Crystal  Space group  System  Theory  Mean atomic volume [A^3/atom]  lab value
CO2  I-42d  -  PET-MAD-S 1.6+D3(BJ) (machine-learned potential)  7.5  CO2 (Pa-3): volume = 14.82 Å³/atom (150 K, diffraction)
CdZnS2  P3m1  +0.75% uniaxial strain along [1-100]  PET-MAD-S 1.6 (machine-learned potential)  22.4  -
NaNbS2  P63/mmc  -3.6% biaxial strain in the (10-10) plane  r2SCAN  17.0  unstrained NaNbS2 (P63/mmc): volume = 17.81 Å³/atom (diffraction)
hexagonal DyH3O3  P63/m  -  PBE  9.0  volume = 8.74 Å³/atom (diffraction)
Mn2Co4GeSb  R-3m  -  LDA  11.8  -
trigonal ZrHf4S2Se8  P-3m1  under 3 GPa pressure  PET-OMAD-S+D3(BJ) (machine-learned potential)  20.8  -
In5P4Sb  R3m  -2% biaxial strain in the (11-20) plane  PET-OMat-S (machine-learned potential)  27.6  -
La2TiFeO6  P4/mmm  -  CHGNet 0.3.0 (machine-learned potential)  12.4  -
hexagonal VTiZrN  P-6m2  -2% (0001) biaxial strain  vdW-DF2  14.8  -
trigonal ordered Cd0.875Zn0.125Te  P3m1  -  PBEsol  33.4  -
orthorhombic Ti2N2O  Cmc21  -  PBE  16.7  -
orthorhombic Zn2Mg2TeSe3  Fmm2  -  SevenNet-0 (machine-learned potential)  26.7  -
In2NP  P-6m2  -  r²SCAN+D3(BJ)  21.0  -
Al2PAs  R3m  at 2 GPa  PBEsol  21.1  -
orthorhombic ScLiSTe  Pmm2  -  BLYP  24.1  -
27R-carborundum  -  -1.2% (0001) biaxial strain  EDIP (force field)  10.2  unstrained SiC (27-layer polytype, R3m): volume = 10.34 Å³/atom (diffraction)
rhombohedral Hg3Cd5S7Se  R3m  +3% uniaxial deformation along [0001]  Stillinger-Weber (force field)  25.7  -
cubic FeNi3  Fm-3m  -  PBE  11.2  FeNi3 (Pm-3m): volume = 11.14 Å³/atom (diffraction)
W2TiRuO8  P2/m  +3% biaxial strain in the (001) plane  PBE  11.3  -
tetragonal CuNi2  I4/mmm  +1% (001) biaxial strain  MACE-MPA-0 (machine-learned potential)  11.4  -
GeSi3O8  Pmmm  -  PBE  8.6  -
trigonal ordered CuS0.5Te0.5  P3m1  -  r2SCAN  20.7  -
monoclinic ordered Zr0.25Ti0.75O2  P2  -  MACE-MPA-0 (machine-learned potential)  11.2  -
NbMo2  P-3m1  +2.4% biaxial strain in the (0001) plane  PET-OMAD-S (machine-learned potential)  16.3  -